Simulation summary

According to mBJ, BaSrZrSnO<sub>6</sub> [F-43m] (+0.8% isotropic strain within the (001) plane) has a calculated direct band gap of 5.265 eV. According to LDA+U, Mg2CrMoO8 [Amm2] (-2.25% uniaxial strain along [100], other dimensions held) has a strain energy per atom of 1.963 meV per atom and a stress along the uniaxial loading direction (positive for tension) of -2.346 GPa. At the rev-vdW-DF2 level, SnSSe [C2/m] shows an E<sub>f</sub> of -0.4 eV atom⁻¹. According to PBEsol, W<sub>2</sub>MoSi<sub>6</sub> [C222] (-1% isotropic strain within the (010) plane) has a maximum first-shell bond length around molybdenum of 2.690 Å and a strain perpendicular to the (010) plane of 0.542 %. At the PBEsol level, SnAs<sub>2</sub>S<sub>2</sub>Te<sub>2</sub> [I-4m2] (remark: doubtful: it includes the strain energy of another functional's geometry) shows an E<sub>f</sub> of 0.1 eV atom⁻¹. At the r2SCAN level, Sr<sub>2</sub>ZrSnO<sub>6</sub> [P4/mmm] (remark: doubtful: it includes the strain energy of another functional's geometry) shows an E<sub>f</sub> of -3.1 eV atom⁻¹. According to PET-OMat-S (machine-learned potential), ordered Ta<sub>0.5</sub>Nb<sub>0.5</sub>Al<sub>3</sub> [C2/m] has a Voigt–Reuss–Hill shear modulus of 91.82 GPa and a polycrystalline Young's modulus (Hill) of 221.8 GPa. At the PBE level, μ-Nb<sub>7</sub>Co<sub>6</sub> (+1% isotropic strain within the (0001) plane) shows a N(E) within ~0.4 eV of E<sub>F</sub> of 1.060 states/eV per atom. According to PBE+D3(BJ), InBiNF [P3m1] (cell parameters taken from AuBiNF) has a N(E) within ~0.2 eV of E<sub>F</sub> of 0.186 states/eV per atom and a ⟨v<sub>F</sub>⟩ of 9.940 10⁵ m/s. At the PBEsol level, HfWCoSi<sub>2</sub> [I-4m2] (-1.5% isotropic strain within the (001) plane) shows a strain perpendicular to the (001) plane of 1.623 %. According to PBE, a sheet of WMoS4 has an E<sub>vac</sub> − E<sub>CBM</sub> of 4.1 eV. At the r2SCAN level, CsCl-type IrTi shows an atomic volume of 15 A^3/atom. When IrTi (P4/mmm) is measured, the volume is 14.74 Å³/atom (diffraction). At the r2SCAN level, In<sub>4</sub>Ga<sub>3</sub>As<sub>7</sub> [R3m] (-3% biaxial strain in (0001), no Poisson relaxation) shows a calculated VBM–CBM gap of 0.3 eV. According to PBEsol, BeZnSeTe [P3m1] (-1.5% isotropic strain within the (0001) plane) has a strain perpendicular to the (0001) plane of 0.730 %. At the PET-OMat-S (machine-learned potential) level, ordered AlP<sub>0.5</sub>Sb<sub>0.5</sub> [R3m] (-2% isotropic strain within the (0001) plane) shows a strain energy per atom of 7.707 meV per atom and a half-trace of the in-plane stress tensor (compression negative) of -2.530 GPa. At the MACE-MPA-0 (machine-learned potential) level, Cr2O3 [R-3c] shows an atomic volume of 10 A^3/atom. Experiment gives it a volume of 9.64 Å³/atom (diffraction).